Compound & Space group & System & experimental value & Functional & Result \\
\hline
ferroelectric orthorhombic HfO2 & - & - & HfO2 (phase not stated): formation enthalpy = -1118 kJ/mol, or -3.8609 eV/atom & r2SCAN meta-GGA & ΔE_f -3.78 eV atom⁻¹ \\
Zr5C3As2 & R-3m & (10-11) surface & - & DFT (PBEsol) & surface formation energy 1.99 J/m² \\
AgPd2Se3 & P-3m1, No. 164 & - & - & r²SCAN+rVV10 & K_0 70 GPa \\
Mg6Bi2PN & Fm-3m, No. 225 & - & - & the study of doping limits (r²SCAN, against HSE06's band edges) & CBM energy minus n-type Fermi-level pinning energy -0.25 eV \\
Ba4Mg3Al5 & P63/mmc, No. 194 & - & - & r²SCAN+rVV10 & V/N 28.7 Å³ per atom \\
La2Si3O9 & P63/m, No. 176 & - & - & HSE06 hybrid DFT & calculated E_g 6.11 eV \\
Ba2LaRuO6 & C2/m, No. 12 & - & ordered moment = 1.96 μB (for Ru, give or take 0.1, by neutron diffraction) & SCAN & maximum atomic magnetic moment μ_max 1.57 μ_B; magnetization 0.00 T; energy advantage of parallel spin alignment over the best alternative arrangement -39 meV per magnetic atom \\
DyNb2Ga4 & I4/mmm & - & - & r2SCAN meta-GGA & ΔE_f -0.55 eV atom⁻¹ \\